Computed values

compound  space group  system  method  remark  result  experiment
TiIr  Pnma  -  HSE06  -  computed E_g 0.00 eV  TiIr (phase not stated): band gap = 0 eV (a metal, no gap)
B3 magnesium oxide  -  -  r²SCAN  -  cell volume per atom 11.8 Å^3/atom  MgO (Fm-3m): volume = 9.44 Å³/atom (diffraction)
titanium monosulfide (TiS)  P63/mmc  -2.4% biaxial strain in the (10-10) plane, other dimensions held  GGA-PBEsol  without LO-TO splitting  highest optical phonon frequency at Γ 397 1/cm  -
AlNbO4  P21212  -  PET-OMAD-S (machine-learned potential)  -  cell volume per atom 10.2 Å^3/atom  -
ordered Cd0.625Hg0.375S  P3m1  -1% biaxial strain in the (0001) plane  Stillinger-Weber (force field)  -  energy difference ΔE with respect to the unstrained lattice 2.007 meV/atom; average in-plane stress (σ_xx + σ_yy)/2 (tensile > 0) -1.317 GPa  -
ordered MgSe0.5S0.5  P4/mmm  1 + 1 superlattice  HSE06  -  computed E_g 3.07 eV  -
CaCdAsH  P63mc  -  GGA-PBEsol  -  m_h* (harmonic average over directions) 0.413 mₑ; polycrystalline shear modulus in the Voigt-Reuss-Hill approximation 33.41 GPa; Hill Young's modulus E_H 82.30 GPa; stiffness matrix element C11 102.0 GPa; stiffness matrix element C12 34.40 GPa  -
NaNb3O8  C2/c  -  MACE-MPA-0 (machine-learned potential)  without LO-TO splitting  highest optical phonon frequency at Γ 852 1/cm  -